Within HSE06, La<sub>2</sub>AgPb (Fm-3m) (remark: without LO-TO splitting) is found to have a highest-frequency Γ mode without LO–TO splitting of 115 cm-1.
MnFeRhGe (F-43m) was studied in PET-OMat-S (machine-learned potential) (remark: without LO-TO splitting), where its highest-frequency Γ mode without LO–TO splitting equals 240 cm-1.
NaBa<sub>2</sub>Sr<sub>2</sub>B<sub>3</sub>N<sub>6</sub> (Fmmm) was studied in SevenNet-l3i5 (machine-learned potential) (remark: without LO-TO splitting), where its highest-frequency Γ mode without LO–TO splitting equals 1667 cm-1.
Within r²SCAN, zinc-blende GaSb (F-43m) ((001) plane strained biaxially by -1.6%) (remark: without LO-TO splitting) is found to have a highest-frequency Γ mode without LO–TO splitting of 231 cm-1. Experimentally, GaSb (F-43m) has a highest zone-centre phonon of 226 cm⁻¹ (by Raman scattering, on a bulk sample).
Within EAM (force field), PtPd5Ni6 (Pmm2) (remark: without LO-TO splitting) is found to have a highest-frequency Γ mode without LO–TO splitting of 271 cm-1.
Sc<sub>3</sub>TiSn<sub>2</sub>N<sub>2</sub> (P3m1) was studied in SevenNet-l3i5 (machine-learned potential) (remark: without LO-TO splitting), where its highest-frequency Γ mode without LO–TO splitting equals 399 cm-1.
LiHfNO (Pmmn) was studied in MACE-MPA-0 (machine-learned potential) (remark: without LO-TO splitting), where its highest-frequency Γ mode without LO–TO splitting equals 570 cm-1.
Ni<sub>12</sub>MgSi<sub>3</sub> (P4/mmm) was studied in SevenNet-0 (machine-learned potential) (remark: without LO-TO splitting), where its highest-frequency Γ mode without LO–TO splitting equals 292 cm-1.
La4Ni6Rh2SiGe7 (I-42m) was studied in SevenNet-0 (machine-learned potential) (remark: without LO-TO splitting), where its highest-frequency Γ mode without LO–TO splitting equals 296 cm-1.
Within GGA-PBEsol, ZnSiO<sub>3</sub> (Amm2) (remark: without LO-TO splitting) is found to have a highest-frequency Γ mode without LO–TO splitting of 980 cm-1.
C<sub>13</sub>H<sub>9</sub>NSe (P2<sub>1</sub>2<sub>1</sub>2<sub>1</sub>) was studied in HSE06+D3(BJ) (remark: without LO-TO splitting), where its highest-frequency Γ mode without LO–TO splitting equals 3236 cm-1.
IrCo<sub>3</sub>Ni<sub>3</sub> (R3m) was studied in SevenNet-0 (machine-learned potential) (remark: without LO-TO splitting), where its highest-frequency Γ mode without LO–TO splitting equals 301 cm-1.
Within GFN1-xTB (tight binding), Ag<sub>8</sub>Zr (I4/mmm) (remark: without LO-TO splitting) is found to have a highest-frequency Γ mode without LO–TO splitting of 147 cm-1.
Within PET-MAD-S 1.6+D3(BJ) (machine-learned potential), C<sub>28</sub>H<sub>16</sub>N<sub>2</sub> (C2/c) (at a pressure of 4.5 GPa) (remark: without LO-TO splitting) is found to have a highest-frequency Γ mode without LO–TO splitting of 3251 cm-1.
Within PET-OMAD-S (machine-learned potential), ordered Zn<sub>0.75</sub>Hg<sub>0.25</sub>S<sub>0.25</sub>Se<sub>0.75</sub> (Pm) (remark: without LO-TO splitting) is found to have a highest-frequency Γ mode without LO–TO splitting of 275 cm-1.
S (I4/mmm) was studied in r2SCAN+D3(BJ) (remark: without LO-TO splitting), where its highest-frequency Γ mode without LO–TO splitting equals 750 cm-1. As measured, S (Fddd) has a highest zone-centre phonon of 477 cm⁻¹ (the highest of the modes with A_g symmetry, below 20 K, by vibrational spectroscopy).
Within GGA-PBEsol, ScMn2 (Fd-3m) (remark: without LO-TO splitting) is found to have a highest-frequency Γ mode without LO–TO splitting of 335 cm-1.
CsAgSe (Cmcm) was studied in GGA-PBEsol (remark: without LO-TO splitting), where its highest-frequency Γ mode without LO–TO splitting equals 271 cm-1.
ZrAgZn2 (Fm-3m) was studied in WC (remark: without LO-TO splitting), where its highest-frequency Γ mode without LO–TO splitting equals 212 cm-1.
Within GGA-PBEsol, RbBaAs (P-62m) (remark: without LO-TO splitting) is found to have a highest-frequency Γ mode without LO–TO splitting of 152 cm-1.
Si2Te3 (P-31m) was studied in rev-vdW-DF2 (remark: without LO-TO splitting), where its highest-frequency Γ mode without LO–TO splitting equals 471 cm-1.
Within GGA-PBEsol, W<sub>2</sub>Co<sub>3</sub>Cu (R-3m) (remark: without LO-TO splitting) is found to have a highest-frequency Γ mode without LO–TO splitting of 432 cm-1.
Ba2AuAg3Pb4 (P-4m2) was studied in PET-OMAD-S (machine-learned potential) (remark: without LO-TO splitting), where its highest-frequency Γ mode without LO–TO splitting equals 143 cm-1.
Within MACE-MPA-0 (machine-learned potential), Ba<sub>3</sub>Zn<sub>2</sub>Pb<sub>2</sub>Ge<sub>2</sub> (Cm) (remark: without LO-TO splitting) is found to have a highest-frequency Γ mode without LO–TO splitting of 184 cm-1.
Within GGA-PBEsol, Mg<sub>2</sub>Co<sub>2</sub>Ge (P4/mbm) (remark: without LO-TO splitting) is found to have a highest-frequency Γ mode without LO–TO splitting of 338 cm-1.
Within GGA-PBEsol, ordered Mg<sub>0.5</sub>Hg<sub>0.5</sub>S<sub>0.25</sub>Se<sub>0.75</sub> (P3m1) (remark: without LO-TO splitting) is found to have a highest-frequency Γ mode without LO–TO splitting of 344 cm-1.
Within PET-OMAD-S (machine-learned potential), ordered Si<sub>0.5</sub>Ge<sub>0.25</sub>Sn<sub>0.25</sub> (Pmm2) ((001) plane strained biaxially by +3%) (remark: without LO-TO splitting) is found to have a highest-frequency Γ mode without LO–TO splitting of 426 cm-1.
RhCo<sub>3</sub>Ag<sub>3</sub>Cu (P-4m2) was studied in PET-OMat-S (machine-learned potential) (remark: without LO-TO splitting), where its highest-frequency Γ mode without LO–TO splitting equals 229 cm-1.
Zn<sub>3</sub>Se<sub>2</sub>Te (P3m1) was studied in Stillinger-Weber (force field) (remark: without LO-TO splitting), where its highest-frequency Γ mode without LO–TO splitting equals 323 cm-1.
Within SevenNet-l3i5 (machine-learned potential), NbCo<sub>4</sub>Al<sub>3</sub> (I4/mmm) (remark: without LO-TO splitting) is found to have a highest-frequency Γ mode without LO–TO splitting of 327 cm-1.
Within PET-OMAD-S (machine-learned potential), Rb3KBe2Pb2 (Pm) (remark: without LO-TO splitting) is found to have a highest-frequency Γ mode without LO–TO splitting of 545 cm-1.
Within SevenNet-0 (machine-learned potential), ordered In<sub>0.8</sub>Ga<sub>0.2</sub>P<sub>0.2</sub>Sb<sub>0.8</sub> (Imm2) (remark: without LO-TO splitting) is found to have a highest-frequency Γ mode without LO–TO splitting of 261 cm-1.